DFT results

We ran PBE+D3 on a free-standing 2D crystal of trigonal ordered InSe₀.₅S₀.₅ [P-3m1] (3-layer-thick film) (remark: doubtful) and found that its IP is 5.61 eV. Measurements on PtSn4 (orthorhombic PtSn4, Ccce) find a work function of 4.7 eV (film, (010) face, photoemission secondary electron cut-off). When the orthorhombic PtSn₄ (001) surface [Ccce] (6.4 Å thick) is calculated with PBEsol, the work function is 4.19 eV. When trigonal SnHfS₂Se₂ [P3m1] is calculated with PBE+D3(BJ), the lattice parameter a is 3.705 Å, the c lattice constant is 11.98 Å, the density is 6.054 g cm⁻³, the mean nearest-neighbor separation is 2.610 Å and the mean bond length at the Se site for 3-fold coordination is 2.685 Å. When monoclinic W₂MoSi₃Ge₃ [C2] is calculated with LDA, the density is 10.23 g cm⁻³, the mean nearest-neighbor separation is 2.580 Å, the lattice parameter a is 4.647 Å, the b-axis lattice constant is 8.057 Å, the c lattice constant is 6.638 Å and the lattice angle β of the conventional cell is 90.05 degrees. When the orthorhombic Si₂CGe (100) surface [Pmn2₁] (6.7 Å thick) is calculated with PBEsol (remark: doubtful: it includes the strain energy of another functional's geometry), the surface formation energy is 0.90 J/m2. Experiment gives Fe (Im-3m) a mean surface energy of 2 J/m². When the bcc Fe (001) surface [Im-3m] (12.6 Å thick) is calculated with MEAM (force field), the surface formation energy is 2.51 J/m2. Measurements on CuInSe2 (chalcopyrite, I-42d) find an electron affinity of 4.6 eV (300 K). We ran LDA on the chalcopyrite CuInSe₂ (110) surface (8.2 Å thick) and found that its E_vac − E_CBM is 4.60 eV. When the N_O defect (3-fold site) in monoclinic NaBiTi₂O₆ [C2/m] (1 out of 18) is calculated with PBE+U, the net μ_spin per cell is 0.998 μB and the maximum atom-resolved spin moment is 0.312 μB. We ran PBEsol on the neutral W_Co defect in cubic NbWCo₄ [F-43m] (24 atoms/cell) and found that its electronic density of states near the Fermi level (within about 0.4 eV) is 1.440 states/eV per atom and its maximum atom-resolved spin moment is 0.002 μB. We ran PBE on the neutral Nᵢ defect in trigonal ordered In₀.₇₅Al₀.₂₅N [P3m1] (32 atoms/cell) and found that its maximum host-atom displacement is 0.671 Å. When a (001) surface slab of HfO₂ (thickness t ≈ 10 Å) is calculated with PBE, the calculated minimum direct band gap is 3.724 eV. We ran WC on a (100) surface slab of AgAl₃ (film thickness ~10 Å, {111}-oriented with respect to the parent cubic axes) and found that its electronic density of states near the Fermi level (within about 0.2 eV) is 0.346 states/eV per atom. When triclinic Ga₃Al₅Sb₇As [P1] is calculated with PBE, the enthalpy of mixing ΔH_mix from the Cm end members Ga₃Al₅Sb₈ and Ga₃Al₅As₈ is 13.93 meV/atom. When the monoclinic CdSb₄ (001) surface [P2₁/c] (18.1 Å thick) is calculated with RPBE (remark: doubtful: it includes the strain energy of another functional's geometry), the surface formation energy is 0.23 J/m2. We ran PET-OMAD-S (machine-learned potential) on TiSnSe4 [Imma] and found that its volume per atom is 23.9 Å3/atom. We ran HSE06 on orthorhombic GeSi₂N₄ [Imma] and found that its calculated largest gap near EF is 3.114 eV and its calculated gap between the highest occupied and lowest unoccupied levels is 3.114 eV. We ran r2SCAN on Ga2AlAs3 [Cc] and found that its direction-averaged hole mass mh (harmonic mean) is 0.209 m0. When rhombohedral VCrTe₃ [R-3] is calculated with revPBE (remark: doubtful: it includes the strain energy of another functional's geometry), the ΔHf is -0.27 eV atom⁻¹. We ran PBEsol on the orthorhombic TaVO₄ (100) surface [Cmmm] (9.8 Å thick) and found that its mean nearest-neighbor separation is 1.915 Å, its slab thickness between the outermost nuclei is 8.893 Å and its minimum distance between any two atoms is 1.786 Å. We ran rev-vdW-DF2 on the neutral Se_S defect in monoclinic Hf₂SSe₂Te [Pm] (relative to the pure elements, supercell of 24 atoms) (remark: doubtful: it includes the strain energy of another functional's geometry) and found that its ΔEf is 0.58 eV. When the orthorhombic Ca₃GaAl₂Sb (100) surface [Imm2] (4.3 Å thick) is calculated with LDA, the work function is 3.69 eV. We ran PBE+D3 on the neutral Mg_Al defect in rhombohedral MgInAlO₄ [R3m] (relative to the pure elements, supercell of 28 atoms) (remark: doubtful: it includes the strain energy of another functional's geometry) and found that its ΔEf is 3.30 eV. When orthorhombic Ga₃NAs₂ [Imm2] is calculated with PBEsol+D3(BJ) (remark: doubtful: it includes the strain energy of another functional's geometry), the ΔHf is -0.21 eV atom⁻¹. When monoclinic Bi₄InGaSb₂Te₁₂ [Pm] is calculated with PET-OMat-S (machine-learned potential) (remark: doubtful: it includes the strain energy of another functional's geometry), the ΔHf is -0.17 eV atom⁻¹. We ran PBE on the neutral Liᵢ defect in chalcopyrite ZnSiAs₂ (relative to the pure elements, supercell of 32 atoms) (remark: doubtful: it includes the strain energy of another functional's geometry) and found that its ΔEf is 0.68 eV. We ran PBE+D3(BJ) on monoclinic MgZn₃Si₄O₁₂ [C2] (remark: doubtful) and found that its direction-averaged hole mass mh (harmonic mean) is 2.931 m0. In experiments on VSi2 (P6422), the work function is 4.63 eV (photoemission in ultrahigh vacuum). When the C40 VSi₂ (0001) surface [P6₄22] (10.5 Å thick) is calculated with PBEsol, the work function is 4.19 eV. We ran PBEsol on orthorhombic MnNiF₄ [Cmmm] (remark: doubtful) and found that its calculated largest gap near EF is 0.630 eV. We ran PBE on the Sn_Ga defect (next to 1 As and 3 Sb) in CuPt-ordered GaAs₀.₅Sb₀.₅ (1 out of 14) and found that its electronic density of states near the Fermi level (within about 0.4 eV) is 0.119 states/eV per atom. When α-quartz GeO₂ is calculated with BLYP (remark: doubtful), the direction-averaged hole mass mh (harmonic mean) is 5.320 m0. We ran PBEsol on the neutral P_Br defect (2-fold site) in tetragonal Sc₂PBr₃ [P4/mmm] (24 atoms/cell) and found that its electronic density of states near the Fermi level (within about 0.4 eV) is 0.349 states/eV per atom. When the rhombohedral ordered Ga₀.₇₅Al₀.₂₅As (11-20) surface [R3m] (4.0 Å thick) is calculated with PBEsol, the E_vac − E_CBM is 3.74 eV.